formula & space group & system & method & volume [Å³/atom] & measured \\
\hline
Rb$_{2}$LaScS$_{4}$ & P-3m1 & - & optB86b-vdW & 27.0 & - \\
ordered Cs$_{0.5}$Rb$_{1.5}$KTlTe$_{2}$ & Pm & - & PET-OMat-S (machine-learned potential) & 48.9 & - \\
bismuth antimonate & Cmc2$_{1}$ & - & r²SCAN & 13.3 & BiSbO4 (C2/c): volume = 12.86 Å³/atom (293 K, diffraction) \\
MgHg$_{6}$Te$_{7}$ & R3m & - & LDA & 33.5 & - \\
AgBiTe2 & R-3m & - & PBEsol & 28.1 & AgBiTe2 (P-3m1): volume = 29.89 Å³/atom (diffraction) \\
Sc$_{2}$CuGa$_{3}$ & P3m1 & - & SOGGA & 16.7 & - \\
zinc(II) selenide & - & [001] axis strained uniaxially by -1.5% & PET-OMat-S (machine-learned potential) & 23.5 & unstrained ZnSe (F-43m): volume = 22.76 Å³/atom (diffraction) \\
Cu$_{3}$S$_{2}$ & R32 & - & SCAN & 15.0 & - \\
ordered KAlSe$_{0.5}$S$_{1.5}$ & P1 & - & WC & 30.9 & - \\
BeZn$_{2}$SeS$_{2}$ & P3m1 & - & r²SCAN & 18.9 & - \\
Ag4TiTe3S & Cm & - & PBEsol & 26.1 & - \\
ordered Ta$_{0.5}$Nb$_{0.5}$Pd$_{2}$ & C2/m & - & HSE06 & 15.5 & - \\